Simulation summary

Q: What does r²SCAN+D3(BJ)+SOC give for ZrHf2S2Se4 in P3m1?
A: The enthalpy of formation is -1.66 eV atom⁻¹.

Task: estimate the HISS result for FrScSe2 in R-3m.
Answer: bulk modulus K 44 GPa

Task: estimate the DFT-r2SCAN result for Mg₃BaTe₄ in P6₃/mmc.
Answer: min. optical phonon freq. at Γ (imag. as negative) 25.12 cm-1, ε_∞ (isotropic average) 7.221 and directionally averaged long-wavelength refractive index 2.687

Task: estimate the DFT-r2SCAN result for RbCdSbBr2Cl4 in C2.
Answer: density ρ 3.322 g/cm3, mean nearest-neighbour distance 2.741 Å, lattice parameter a 7.126 Å, lattice parameter b 11.89 Å, unit-cell parameter c 7.342 Å and conventional unit-cell parameter β 93.36 degrees

Task: estimate the DFT-PBEsol result for InBNP in R3m (at 5 GPa) (remark: doubtful: the gap is so narrow that the bands may be crossed or inverted).
Answer: calculated smallest valence-to-conduction band gap at the same k-point 0.063 eV

Q: What does DFT-PBEsol give for CdKSbCl₆ in P312?
A: The bulk modulus K is 15 GPa.

Task: estimate the DFT-HSE06 result for RhNa₂CsCl₆ in R-3 (under 6 GPa pressure).
Answer: calculated bandgap 3.71 eV

Q: What does PBEsol+SOC give for ZnLa in Pm-3m (lattice fixed to that of LuZn) (remark: without LO-TO splitting)?
A: The top zone-centre optical mode is 178 cm-1.

Task: estimate the SCAN+rVV10 result for AlIn₃P₄ in P3m1.
Answer: V/N 24.1 A^3/atom

Task: estimate the DFT-r2SCAN result for TaNO in C2/m (remark: without LO-TO splitting).
Answer: top zone-centre optical mode 972 cm-1
As measured, TaNO (P21/c) has a highest zone-centre phonon of 835 cm⁻¹ (powder, Raman at ambient conditions).

Task: estimate the DFT-r2SCAN result for NbTa₃K₄O₁₂ in Im-3m.
Answer: CBM effective mass 0.43 mₑ

Task: estimate the DFT-r2SCAN result for Ga2Al5As5Sb2 in R3m.
Answer: min. optical phonon freq. at Γ (imag. as negative) 35.15 cm-1, average lattice thermal conductivity at 300 K 31.28 W/(m·K), in-plane (⊥ c) lattice thermal conductivity at 300 K 38.87 W/(m·K) and average lattice thermal conductivity of the isotopically pure crystal at 300 K 31.58 W/(m·K)

Task: estimate the DFT-PBEsol result for Mg2In3GaO8 in R-3m (-2.4% biaxial strain in the (11-20) plane).
Answer: min. optical phonon freq. at Γ (imag. as negative) 82.48 cm-1, ε_∞ (isotropic average) 3.977 and directionally averaged long-wavelength refractive index 1.994

Task: estimate the DD-r²SCANH result for PdCsCl₃ in C2/m.
Answer: calculated smallest valence-to-conduction band gap at the same k-point 5.261 eV

Task: estimate the SevenNet-l3i5 (machine-learned potential) result for Zr₃BN in R-3.
Answer: enthalpy of formation -0.92 eV atom⁻¹

Task: estimate the PET-OMat-S (machine-learned potential) result for AlB₄P₅ in R3m.
Answer: elastic stiffness coefficient c44 86.90 GPa, Hill-averaged Poisson ratio 0.185, Vickers hardness H_V from an empirical formula 14.96 GPa, longitudinal acoustic velocity (polycrystalline average) 9.526 km/s, polycrystalline shear wave velocity 5.922 km/s and Debye temperature from elastic wave velocities 821.6 K

Q: What does DFT (LDA) give for Sr4SnGeO8 in C2/m?
A: The CBM effective mass is 0.38 mₑ.

Task: estimate the r²SCAN+rVV10 result for Pt₂PdTe₃Se₃ in R3.
Answer: density ρ 9.198 g/cm3, mean nearest-neighbour distance 2.604 Å, lattice parameter a 6.765 Å, unit-cell parameter c 15.25 Å and mean interatomic distance between platinum and its 3 nearest neighbouring atoms 2.581 Å

Task: estimate the DFT (LDA) result for Ti₄S₃O₃ in C2.
Answer: mean density of states in a window of roughly ±0.4 eV centred on E_F 0.655 states/eV per atom, spin polarisation of the electronic states near the Fermi level -0.02 % and maximum local spin moment 0.110 μ_B

Task: estimate the rVV10 result for BiYS₂Se in P2/m.
Answer: bulk modulus K 36 GPa

Task: estimate the PET-OMat-S (machine-learned potential) result for AlGa₂Mo in I4/mmm.
Answer: V/N 15.3 A^3/atom

Q: What does DFT (LDA) give for AgAlSiS4 in I-4 (+1% biaxial strain in the (001) plane, other dimensions held)?
A: The strain energy E_s is 1.177 meV/atom and the mean in-plane stress σ_∥ (positive = tensile) is 0.896 GPa.

Task: estimate the HSE12 result for CdBr₃ in C2 (remark: without LO-TO splitting).
Answer: top zone-centre optical mode 195 cm-1

Task: estimate the r²SCAN+D4 result for Ga₄P₃As in P3m1.
Answer: calculated smallest valence-to-conduction band gap at the same k-point 1.392 eV